Calculations on YbAg2 (Imma, #74) with PBEsol, at 300 K with vibrations yield a PBEsol volume at room temperature including vibrational effects of 21.81 Å³ per atom. Experimentally, it has a volume of 22.93 Å³/atom (diffraction).

Calculations on Nb4SnB2S (P-6m2, #187) with PBEsol, at 300 K with vibrations yield a PBEsol volume at room temperature including vibrational effects of 15.06 Å³ per atom.

Calculations on Tm2ZnGa3 (P3m1) with PBEsol, at 300 K with vibrations yield a PBEsol volume at room temperature including vibrational effects of 18.93 Å³ per atom.

Calculations on Mn4BeB4 (Immm, #71) with PBEsol, at 300 K with vibrations yield a PBEsol volume at room temperature including vibrational effects of 7.99 Å³ per atom.

With PBEsol, at 300 K with vibrations, we obtain for zircon-type thorium germanate a PBEsol volume at room temperature including vibrational effects of 14.33 Å³ per atom. As measured, it has a volume of 14.24 Å³/atom (diffraction).

Calculations on K2CuP (Cmcm) with PBEsol, at 300 K with vibrations yield a PBEsol volume at room temperature including vibrational effects of 26.06 Å³ per atom.

Calculations on NaCl-type terbium monoselenide with PBEsol, at 300 K with vibrations yield a PBEsol volume at room temperature including vibrational effects of 23.44 Å³ per atom. When TbSe (Fm-3m) is measured, the volume is 23.65 Å³/atom (diffraction).

With PBEsol, at 300 K with vibrations, we obtain for alpha-tantalum hemicarbide a PBEsol volume at room temperature including vibrational effects of 13.69 Å³ per atom. In the lab, Ta2C (P-3m1) shows a volume of 13.77 Å³/atom (293 K, diffraction).

Calculations on CeRuC2 (Cmcm, #63) with PBEsol, at 300 K with vibrations yield a PBEsol volume at room temperature including vibrational effects of 13.13 Å³ per atom.

Calculations on Ca4Pd7Ge6 (Im-3m) with PBEsol, at 300 K with vibrations yield a PBEsol volume at room temperature including vibrational effects of 18.08 Å³ per atom.

Calculations on ordered YThSb0.5As1.5 (R-3m, #166) with PBEsol, at 300 K with vibrations yield a PBEsol volume at room temperature including vibrational effects of 26.40 Å³ per atom.

With PBEsol, at 300 K with vibrations, we obtain for tetraberyllium boride (P4/nmm, #129) a PBEsol volume at room temperature including vibrational effects of 7.94 Å³ per atom. When it is measured, the volume is 8.00 Å³/atom (diffraction).

With PBEsol, at 300 K with vibrations, we obtain for molybdenum diphosphide (Cmc21, #36) a PBEsol volume at room temperature including vibrational effects of 14.46 Å³ per atom.

With PBEsol, at 300 K with vibrations, we obtain for Sr2TiTaO6 (I4/m, #87) a PBEsol volume at room temperature including vibrational effects of 12.52 Å³ per atom.

Calculations on Mg2Ir3Ge (P63/mmc, #194) with PBEsol, at 300 K with vibrations yield a PBEsol volume at room temperature including vibrational effects of 15.98 Å³ per atom.

Calculations on BeO (P42/mnm) with PBEsol, at 300 K with vibrations yield a PBEsol volume at room temperature including vibrational effects of 7.25 Å³ per atom. Measurements on it find a volume of 6.97 Å³/atom (diffraction).